Crystal  Space group  Case  Method  Remark  Result  experiment
Ca2MnIr4P3  P-4m2  Cu substituting for Ir (site 2 of 3), 25% Cu  DFT-r2SCAN  not the ground state  lattice constant a 4.071 Å; lattice parameter c 9.869 Å; average distance from the dopant site to its 4 nearest neighbors 2.421 Å; volume change per atom 0.204 %  -
trigonal IrMgSrO6  P312, trigonal  -  DFT-r2SCAN  -  lattice constant a 5.207 Å; lattice parameter c 5.294 Å  -
Ca2MnSbO6  C2/m  -  DFT-r2SCAN  not the ground state  lattice constant a 9.639 Å; lattice parameter b 5.398 Å; lattice parameter c 5.394 Å  -
monoclinic AlGa2As3  Cc, monoclinic  Sn_As (site 3 of 3), 1-in-24 replacement  DFT-r2SCAN  -  lattice constant a 11.95 Å; lattice parameter b 6.979 Å; lattice parameter c 7.737 Å; average distance from the dopant site to its 4 nearest neighbors 2.592 Å; volume change per atom 1.102 %  -
monoclinic ThNa2Rb2O4  C2/m, monoclinic  -  DFT-r2SCAN  -  lattice constant a 13.11 Å; lattice parameter b 3.766 Å; lattice parameter c 9.224 Å  -
cubic Sc4C3  I-43d, cubic  Mo_Sc, 1-in-16 replacement  DFT-r2SCAN  -  lattice constant a 7.176 Å; average distance from the dopant site to its 3 nearest neighbors 2.115 Å; volume change per atom -1.783 %  -
tetragonal AlFe4Hf5  P4/mmm, tetragonal  -  DFT-PBEsol  -  lattice constant a 3.115 Å; lattice parameter c 16.07 Å  -
tetragonal PdBaGe3  I4mm, tetragonal  -  DFT-r2SCAN  -  lattice constant a 4.581 Å; lattice parameter c 10.39 Å; calculated density 7.034 g/cc; mean nearest-neighbour distance 2.728 Å; minimum interatomic distance 2.540 Å  a = 4.551 Å (single crystal, single-crystal X-ray diffraction)